Computed values

strontium orthostannate (P4_2/ncm), Ir incorporated on the Sn sublattice, 1 in 4 by r2SCAN+rVV10 (remark: doubtful) → calculated widest gap near the Fermi level 1.003 eV [experiment: undoped Sr2SnO4 (Cmce): optical gap 4.6 eV (roughly, at an unstated temperature, by optical absorption)]
CaN6 (Fddd) by DD-PBE0 → calculated widest gap near the Fermi level 6.248 eV, calculated gap between filled and empty levels 6.248 eV
bismuth tantalate (Pnc2), neutral Bi on the Ta site, 24-atom cell by HISS → calculated widest gap near the Fermi level 2.797 eV, calculated gap between filled and empty levels 2.797 eV [experiment: undoped BiTaO4 (P-1): band gap 3.06 eV (powder, UV-vis diffuse reflectance)]
ZrO2 (Pca21) by DFT-HSE06 → calculated widest gap near the Fermi level 5.540 eV, calculated gap between filled and empty levels 5.540 eV [experiment: ZrO2 (P21/c): band gap 5.5 eV]
Pb4S2SeTe (P-1), Bi substituting for Te, 1 in 4 by DFT-HSE06 → calculated widest gap near the Fermi level 0.643 eV, calculated gap between filled and empty levels 0.000 eV
B3As2Sb (I-4m2), P incorporated on the As sublattice, 1 in 10 by DD-r2SCANH → calculated widest gap near the Fermi level 1.413 eV, calculated gap between filled and empty levels 1.413 eV
InNbO4 (P2/c), Li substituting for In, 1 in 8 by RS-DDH → calculated widest gap near the Fermi level 2.974 eV, calculated gap between filled and empty levels 2.320 eV, net spin moment of the cell 2 μB, largest spin moment on one atom 0.810 μB
Rb2AgBr3 (Pnma), Hg incorporated on the Ag sublattice, 1 in 8 by DFT-HSE06 (remark: doubtful: a missing or small moment may come from starting with too little spin, or none) → calculated widest gap near the Fermi level 2.034 eV, calculated gap between filled and empty levels 0.000 eV
Sn2Sb2Se5 (P-3m1) by DFT-HSE06 → calculated widest gap near the Fermi level 0.436 eV, calculated gap between filled and empty levels 0.436 eV
scheelite-type barium molybdate (I4_1/a), Pd incorporated on the Mo sublattice, 1 in 4 by DFT-PBEsol (remark: doubtful) → calculated widest gap near the Fermi level 2.028 eV [experiment: undoped BaMoO4 (scheelite, I41/a): optical gap 4.3 eV (powder, solid-state synthesis at 900 C, crystallite size 154 nm, UV-Vis absorption)]
Ge3Si2 (C2/c), neutral Ge on the Si site (next to 4 Ge), 50-atom cell by DFT-r2SCAN → calculated widest gap near the Fermi level 0.639 eV, calculated gap between filled and empty levels 0.639 eV [experiment: Si0.4Ge0.6 (alloy, amorphous): optical gap 1.53 eV (film, hydrogenated (about 10 at.% H), E04 gap (absorption 10^4 cm-1), photothermal deflection spectroscopy)]
aluminum monoxycarbide (P-4m2), neutral O-site vacancy, 32-atom cell by evGW0@r2SCAN → calculated widest gap near the Fermi level 2.141 eV, calculated gap between filled and empty levels 2.141 eV